[r2SCAN] FeHC5O4 (C2/m): V/N = 10.1 Å³ per atom [experiment: volume = 10.33 Å³/atom (293 K, diffraction)]
[r2SCAN] Cu3Sr2Si5 (Ibam): V/N = 17.4 Å³ per atom
[r2SCAN] AlGa2Au4Y (R-3m): V/N = 18.6 Å³ per atom
[r2SCAN+rVV10] C13H15NO4 (P-1): V/N = 8.8 Å³ per atom
[r2SCAN] Sc3Se4O12F (P6_3): V/N = 13.7 Å³ per atom
[r2SCAN] IrFe6Si (P4/mmm): V/N = 12.1 Å³ per atom
[r2SCAN+U] MnAc2NaO6 (P2_1/c): V/N = 13.2 Å³ per atom
[r2SCAN+rVV10] ReCuCl6 (C2/m): V/N = 23.9 Å³ per atom